Simulation summary

Within HISS, indium vanadate (space group I4$_1$/a) (constrained to the ScVO$_4$ lattice) (remark: without LO-TO splitting) is found to have a highest zone-center phonon of 920 cm-1. In the lab, unstrained InVO4 (Cmcm) shows a highest zone-centre phonon of 918 cm⁻¹ (Raman). Within DFT-r2SCAN, Pb$_7$S$_5$SeTe (space group R3m) (remark: without LO-TO splitting) is found to have a highest zone-center phonon of 229 cm-1. HfSc$_2$Zn (space group P4/mmm) was studied in PET-MAD-S 1.6 (machine-learned potential) (remark: without LO-TO splitting), where its highest zone-center phonon equals 200 cm-1. Within r2SCAN+D3(BJ), rutile GeO2 (space group P42/mnm) (+1.5% shear strain between [001] and [110]) (remark: without LO-TO splitting) is found to have a highest zone-center phonon of 864 cm-1. Measurements on unstrained GeO2 (rutile-type, P42/mnm) find a highest zone-centre phonon of 873 cm⁻¹ (300 K, micro-Raman spectroscopy).